DFT results

[PET-OMat-S (machine-learned potential)] trigonal MgCd3Se2Te2 in P3m1, No. 156: lowest optical phonon frequency at Γ (imaginary shown as negative) = 26.75 cm^-1, lattice thermal conductivity at 300 K, averaged over x, y and z = 4.054 W/(m·K), phonon thermal conductivity perpendicular to the c-axis at 300 K = 4.168 W/(m·K), lattice thermal conductivity κL along c at 300 K = 3.824 W/(m·K), average κL at 300 K (isotopically pure) = 4.120 W/(m·K)
[PET-OMat-S (machine-learned potential)] tetragonal Sn2NiPd in P4/mmm, No. 123: heat of formation = -0.17 eV atom⁻¹
[sX-LDA] tetragonal B2CSe in I-42d, No. 122: calculated smallest direct gap = 1.284 eV
[HSE06+D3(BJ)] trigonal SnTaHfSe6 in P3m1, No. 156: heat of formation = -0.92 eV atom⁻¹
[MACE-MPA-0 (machine-learned potential)] rhombohedral MoVF6 in R-3, No. 148, [11-20] axis strained uniaxially by +1.5% (remark: without LO-TO splitting): highest-frequency Γ mode without LO–TO splitting = 540 cm^-1
[rVV10] trigonal Pt2SnSe6 in P-3m1, No. 164, at 8 gigapascals (remark: without LO-TO splitting): highest-frequency Γ mode without LO–TO splitting = 234 cm^-1
[HSE] cubic Zn12Mn in Im-3, No. 204, lattice fixed to that of MnAl12: net spin moment = 0.30 Bohr magnetons per atom
[r²SCAN] Na2GeMoN4 in I-4, +1.6% uniaxial strain along [001]: V/N = 14.2 Å^3/atom
[HSE] TiGa2Al in I4/mmm: DOS within ~0.2 eV of EF = 0.311 states/eV per atom, mean carrier speed at the Fermi energy = 6.447 10⁵ m/s, G_VRH = 88.38 GPa, polycrystalline Young's modulus (Hill) = 210.4 GPa, C11 = 216.6 GPa, C12 = 82.32 GPa
[r²SCAN] K2InI5 in C2: calculated band gap = 2.27 eV
[vdW-DF2] GaIn4As3P2 in R3m: V/N = 29.6 Å^3/atom
[HSE] YPd2Sn in Fm-3m, at 5 GPa: V/N = 18.5 Å^3/atom; vs experiment: YPd2Sn (Fm-3m) at ambient pressure: volume 18.81 Å³/atom (diffraction)